First-principles data

Task: estimate the rVV10 result for BiSeCl in P63mc (fixed BiSeBr cell) (remark: without LO-TO splitting).
Answer: ω_max(Γ) 195 cm^-1

Task: estimate the rVV10 result for GaCl2Br in C2/m (remark: without LO-TO splitting).
Answer: ω_max(Γ) 403 cm^-1

Q: What does HSE06 give for V2MoMn in F-43m (remark: without LO-TO splitting)?
A: The ω_max(Γ) is 327 cm^-1.

Task: estimate the PBEsol result for Hg7Se3Te4 in R3m (remark: without LO-TO splitting).
Answer: ω_max(Γ) 167 cm^-1

Q: What does r2SCAN give for La2YFe3Si6 in C2/m (+2.25% shear strain between [100] and [010]) (remark: without LO-TO splitting)?
A: The ω_max(Γ) is 396 cm^-1.

Task: estimate the r2SCAN result for CaLa2Se4 in Fd-3m (fixed SrLa2Se4 cell) (remark: without LO-TO splitting).
Answer: ω_max(Γ) 174 cm^-1

Q: What does r2SCAN give for Li2AgBiBr6 in R3 (remark: without LO-TO splitting)?
A: The ω_max(Γ) is 224 cm^-1.

Task: estimate the r2SCAN result for Y4HfZrN6 in C2/m ((001) in-plane biaxial strain of -2.4%) (remark: without LO-TO splitting).
Answer: ω_max(Γ) 598 cm^-1

Q: What does HSE06 give for BaSrPd2Ga2 in P-3m1 (remark: without LO-TO splitting)?
A: The ω_max(Γ) is 176 cm^-1.

Q: What does vdW-DF3-opt1 give for BiSeBr in P63mc (remark: without LO-TO splitting)?
A: The ω_max(Γ) is 188 cm^-1.
In experiments on BiSeBr (Pnma), the highest zone-centre phonon is 180 cm⁻¹ (film, Raman).

Q: What does r2SCAN+rVV10 give for GeFBr in C2/m (remark: without LO-TO splitting)?
A: The ω_max(Γ) is 506 cm^-1.

Q: What does SevenNet-0 (machine-learned potential) give for MgAl2GeN4 in Pm (remark: without LO-TO splitting)?
A: The ω_max(Γ) is 817 cm^-1.

Task: estimate the HSE06 result for Ba3SrAg4Te6 in Cm (remark: without LO-TO splitting).
Answer: ω_max(Γ) 139 cm^-1

Task: estimate the r2SCAN result for K2MgH3F in Immm (pressure: 4.5 GPa) (remark: without LO-TO splitting).
Answer: ω_max(Γ) 1470 cm^-1

Task: estimate the PBEsol result for WPtAg in P4/nmm ((001) in-plane biaxial strain of +1.2%) (remark: without LO-TO splitting).
Answer: ω_max(Γ) 217 cm^-1

Task: estimate the SevenNet-l3i5 (machine-learned potential) result for GeIrF6 in R-3 (remark: without LO-TO splitting).
Answer: ω_max(Γ) 516 cm^-1

Task: estimate the r2SCAN result for BaPbF6 in R-3 (+6.75% shear strain between [1-100] and [0001]) (remark: without LO-TO splitting).
Answer: ω_max(Γ) 515 cm^-1

Q: What does r2SCAN give for Ba4Cu2Sb3P in Cm (remark: without LO-TO splitting)?
A: The ω_max(Γ) is 266 cm^-1.

Task: estimate the PET-MAD-S 1.6+D3(BJ) (machine-learned potential) result for Cl in R-3m (remark: without LO-TO splitting).
Answer: ω_max(Γ) 524 cm^-1
Experiment gives Cl (Cmce) a highest zone-centre phonon of 539 cm⁻¹ (Raman spectroscopy).

Q: What does PET-OMAD-S (machine-learned potential) give for AgAlSiTe4 in I-4 (remark: without LO-TO splitting)?
A: The ω_max(Γ) is 363 cm^-1.

Q: What does PET-OMat-S (machine-learned potential) give for BaGa2Sb in P4mm (remark: without LO-TO splitting)?
A: The ω_max(Γ) is 161 cm^-1.

Q: What does PBEsol give for Cu8Co in I4/mmm (fixed Cu8Al cell) (remark: without LO-TO splitting)?
A: The ω_max(Γ) is 226 cm^-1.

Q: What does PBEsol give for BaSrSeSO8 in P3m1 ((10-10) in-plane biaxial strain of -0.5%) (remark: without LO-TO splitting)?
A: The ω_max(Γ) is 1138 cm^-1.

Q: What does HSE06 give for LiIn3 in I4/mmm (remark: without LO-TO splitting)?
A: The ω_max(Γ) is 230 cm^-1.

Task: estimate the PBEsol result for MgCdZn2S4 in P-42m (-1% biaxial strain in the (001) plane) (remark: without LO-TO splitting).
Answer: ω_max(Γ) 362 cm^-1

Task: estimate the PBEsol result for BeZn5Te6 in P3m1 (remark: without LO-TO splitting).
Answer: ω_max(Γ) 459 cm^-1

Q: What does EAM (force field) give for chi-WCo3 (uniaxially strained by -2% along [0001]) (remark: without LO-TO splitting)?
A: The ω_max(Γ) is 316 cm^-1.

Task: estimate the r2SCAN result for KBrCl2 in R-3m (remark: without LO-TO splitting).
Answer: ω_max(Γ) 274 cm^-1

Task: estimate the r2SCAN+D3(BJ) result for TiPtSSe3 in Pm ((100) in-plane biaxial strain of +1.5%) (remark: without LO-TO splitting).
Answer: ω_max(Γ) 411 cm^-1

Q: What does r2SCAN give for Mn in R-3m ((0001) biaxial strain, ε∥ = +2%, ε⊥ = 0) (remark: without LO-TO splitting)?
A: The ω_max(Γ) is 271 cm^-1.

Task: estimate the HSE06 result for Ag3PO4 in P-3m1 (+1% uniaxial strain along [11-20]) (remark: without LO-TO splitting).
Answer: ω_max(Γ) 1027 cm^-1

Task: estimate the PBEsol result for FeScF6 in R-3 (fixed FeAuF6 cell) (remark: without LO-TO splitting).
Answer: ω_max(Γ) 627 cm^-1